With evGW@r2SCAN, we obtain for SnGeO4 (space group I-4m2) a calculated smallest direct gap of 4.780 eV. With GW (G0W0 from HSE06), we obtain for orthorhombic TaSr2RbO5 (space group Immm, No. 71) (using the RbBa2TaO5 cell parameters) a calculated smallest direct gap of 5.207 eV. With DFT-HSE06, we obtain for monoclinic ordered In0.75Al0.25Sb (space group Pm, No. 6) a calculated smallest direct gap of 0.716 eV. Calculations on orthorhombic Ca2GeO4 (space group Pbam, No. 55) (using the Ca2SnO4 cell parameters) with DFT-HSE06 yield a calculated smallest direct gap of 4.066 eV. Calculations on 1T-PtS2 (space group P-3m1) (at 1.5 GPa) with QSGW yield a calculated smallest direct gap of 1.365 eV. Calculations on monoclinic Sn2CdZnP2As2 (space group C2, No. 5) (+1% uniaxial deformation along [001]) with DFT-HSE06 yield a calculated smallest direct gap of 0.870 eV, an energy relative to the unstrained cell of 0.462 meV/atom and a uniaxial stress, positive in tension of 0.592 GPa. Calculations on trigonal Mg4SSeTe2 (space group P3m1, No. 156) with DFT-HSE06 yield a calculated smallest direct gap of 2.606 eV and a hole mass (harmonic mean over directions) of 0.529 m_e. With r2SCAN50, we obtain for rock salt ZnO (space group Fm-3m, No. 225) (+0.5% uniaxial deformation along [001]) a calculated smallest direct gap of 7.822 eV, an energy relative to the unstrained cell of 0.135 meV/atom and a uniaxial stress, positive in tension of 0.919 GPa. In the lab, unstrained ZnO (P63mc) shows a band gap of 3.34 eV. With DFT-HSE06, we obtain for monoclinic Nb2Ba2O7 (space group C2/m, No. 12) (+3% uniaxial deformation along [010]) a calculated smallest direct gap of 5.799 eV. With r2SCAN0, we obtain for 4H-SnS2 (under an applied pressure of 1.5 GPa) a calculated smallest direct gap of 3.230 eV. As measured, SnS2 (CdI2 type, P-3m1) at ambient pressure has a smallest direct gap of 2.88 eV (single crystal, forbidden direct transitions, optical absorption). Calculations on triclinic Sb2SnSe5 (space group P1, No. 1) (biaxial ε∥ = -0.8%, (001) plane) with HSE06+D3(BJ) yield a calculated smallest direct gap of 2.260 eV. Calculations on monoclinic Hf2Lu2O7 (space group C2/m, No. 12) (using the La2Hf2O7 cell parameters) with BLYP yield a calculated smallest direct gap of 4.055 eV. Calculations on trigonal SnGe2STe2 (space group P3m1, No. 156) (under an applied pressure of 4 GPa) with DFT-PBEsol (remark: doubtful: the gap is so narrow that the bands may be crossed or inverted) yield a calculated smallest direct gap of 0.109 eV. With HISS+SOC, we obtain for monoclinic PbHfSr4O8 (space group P2/m, No. 10) (shear strain of +6.75% between the [001] and [010] directions) a calculated smallest direct gap of 4.309 eV, an energy relative to the unstrained cell of 14.93 meV/atom and a shear stress of 4.724 GPa. With PBE0-1/3, we obtain for rhombohedral AgLi4I5 (space group R3m, No. 160) a calculated smallest direct gap of 5.010 eV. Calculations on CsCaCO3F (space group P-6m2) (on the lattice of CsSrCO3F) with DFT-HSE06 yield a calculated smallest direct gap of 5.859 eV. With CAM-B3LYP, we obtain for wurtzite InN (space group P63mc) a calculated smallest direct gap of 3.473 eV. Experiment gives InN (P63mc) a band gap of 0.7 eV (wurtzite, 298 K, approximate). Calculations on chalcopyrite AlCuS2 (biaxial ε∥ = +3%, (110) plane) with HISS yield a calculated smallest direct gap of 3.672 eV, an energy relative to the unstrained cell of 16.19 meV/atom and a mean in-plane stress, positive in tension of 4.543 GPa. As measured, unstrained AlCuS2 (I-42d) has a band gap of 3.45 eV. Calculations on monoclinic GaAlLi2I8 (space group C2, No. 5) with LAK yield a calculated smallest direct gap of 3.333 eV. With ωB97X, we obtain for chalcopyrite InAgSe2 (space group I-42d, No. 122) a calculated smallest direct gap of 4.778 eV. When it is measured, the band gap is 1.22 eV (chalcopyrite, 13 K, optical absorption). Calculations on orthorhombic Zn3CdS3Se (space group Pmm2, No. 25) with r2SCAN0 yield a calculated smallest direct gap of 3.606 eV. With DFT-HSE06, we obtain for trigonal PbCdTeO6 (space group P312, No. 149) a calculated smallest direct gap of 2.640 eV. Calculations on rhombohedral Ga2HgSe2 (space group R-3m, No. 166) with MN15 yield a calculated smallest direct gap of 3.439 eV. Calculations on orthorhombic NbAlO4 (space group Pnc2, No. 30) (uniaxially strained by +2.4% along [100], zero transverse strain) with DFT (LDA) yield a calculated smallest direct gap of 3.154 eV. With WC, we obtain for monoclinic ordered Mg0.75Zn0.25O (space group C2/m, No. 12) (under an applied pressure of 1.5 GPa) a calculated smallest direct gap of 3.782 eV. With optB88-vdW+U, we obtain for orthorhombic Zn2Li2RbCsO4 (space group C222, No. 21) a calculated smallest direct gap of 2.814 eV. With PBEsol0+SOC, we obtain for tetragonal ordered Mg0.2Cd0.8O (space group I-4, No. 82) (uniaxially strained by -2.25% along [001], zero transverse strain) a calculated smallest direct gap of 2.256 eV, an energy relative to the unstrained cell of 3.147 meV/atom and a uniaxial stress, positive in tension of -3.061 GPa. Calculations on orthorhombic NbTaLi2O6 (space group Imm2, No. 44) with DFT (LDA) yield a calculated smallest direct gap of 2.589 eV. Calculations on rhombohedral Zn3PbSe3Te (space group R3m, No. 160) with DFT-HSE06 yield a calculated smallest direct gap of 1.158 eV and a hole mass (harmonic mean over directions) of 0.323 m_e. With DFT-r2SCAN, we obtain for tetragonal Al5In2Sb7 (space group I-4m2, No. 119) a calculated smallest direct gap of 1.279 eV. Calculations on tetragonal ScInB2N4 (space group I-42m, No. 121) (using the InGaB2N4 cell parameters) with DFT-PBEsol yield a calculated smallest direct gap of 2.280 eV. With HSE06+D3(BJ), we obtain for rhombohedral Sn2SiSe6 (space group R-3, No. 148) a calculated smallest direct gap of 1.344 eV.